compound & symmetry & case & theory & remark & result & measured \\
\hline
B3N2P & #119 & at 10 GPa & DFT-r2SCAN & - & (V − V_0)/V_0 -3.349 % & - \\
LiYBr4 & #12 & - & HSE06+D3 & - & V/N 30 Å³/atom & - \\
Ca2PdIn & #65 & - & SG4 & - & computed band-gap energy 0.0 eV & - \\
BaAg2SiS4 & #121 & - & optB88-vdW & - & V/N 24 Å³/atom & - \\
Cs2SrSn2SeS3 & #8 & - & DFT-HSE06 & - & V/N 34 Å³/atom & - \\
AuAg2Zn & #123 & on the lattice of AuCu2Zn & DFT-PBEsol & - & ab-plane ρ × λ 7.968 10⁻¹⁶ Ω m²; ρ_0 × λ (∥ c) 8.718 10⁻¹⁶ Ω m² & - \\
FeAl (iron monoaluminide) & #74 & at 4 GPa & AM05 & - & net spin moment 0.7 μ_B/atom & - \\
InCu3S2 & C2/m & - & DFT-PBEsol & without LO-TO splitting & top zone-centre optical mode 331 cm-1 & - \\
Mg3CuO4 & #221 & - & PBEsol+DMFT & - & computed band-gap energy 3.4 eV & - \\
AcHgO6I & #149 & - & MACE-MPA-0 (machine-learned potential) & without LO-TO splitting & top zone-centre optical mode 653 cm-1 & - \\
face-centered cubic palladium & - & -0.75% biaxial strain in the (111) plane & DFT-r2SCAN & - & computed band-gap energy 0.0 eV & unstrained Pd (Fm-3m): band gap 0 eV (a metal, no gap) \\
CuGeAsTe & R3m & - & DFT-r2SCAN & - & D_calc 5.728 g cm⁻³; average distance from each atom to its closest neighbor 2.438 Å; cell parameter a 4.112 Å; lattice parameter c 20.12 Å; mean distance between the tellurium site and the 4 closest atoms 2.528 Å & - \\
ordered Cd0.6Hg0.4S0.8Te0.2 & #44 & -3% biaxial strain in the (100) plane & DFT-r2SCAN & - & computed band-gap energy 0.3 eV & - \\
V2Rh3 & #71 & at 12 GPa & DFT-r2SCAN & - & V/N 13 Å³/atom & - \\
HfTaAg & P4/nmm & - & PET-OMAD-S (machine-learned potential) & - & heat of formation -0.1 eV atom⁻¹ & - \\
ordered Zn0.5Cd0.5Se & #26 & - & DFT (LDA) & - & computed band-gap energy 0.6 eV & Zn0.5Cd0.5Se (alloy, F-43m): band gap 2.1 eV (experimental value quoted from Adachi's 2009 compilation) \\
WAl & #227 & - & DFT-PBEsol & - & V/N 15 Å³/atom & - \\
Hf2GaSb3 & #115 & - & AM05 & - & computed band-gap energy 0.0 eV & - \\
Cs3Ag3As2 & R-3m & - & DFT-PBEsol & - & m_e* 0.39 m₀ & - \\
Pb3ZnSTeSe2 & #38 & - & r²SCAN+rVV10+SOC & doubtful: the cell and its end members may not have kept one structure & ΔH_mix relative to Pb3ZnSTe3 (Amm2) and Pb3ZnSSe3 (Amm2) 30.09 meV atom⁻¹ & - \\
ScSbO4 & #65 & +1.6% uniaxial strain along [010], other dimensions held & DFT-r2SCAN & - & average distance from each atom to its closest neighbor 2.000 Å; smallest first-neighbour distance of antimony 1.951 Å; d_max from Sb to its first coordination shell 2.037 Å & - \\
β-magnesium silver antimonide & #129 & - & DFT-r2SCAN & - & heat of formation -0.2 eV atom⁻¹ & - \\
Li4PbSb2 & #166 & - & r²SCAN+rVV10 & - & V/N 22 Å³/atom & - \\
ordered Hf0.75Zr0.25S2 & #12 & - & HSEsol & - & computed band-gap energy 1.2 eV & - \\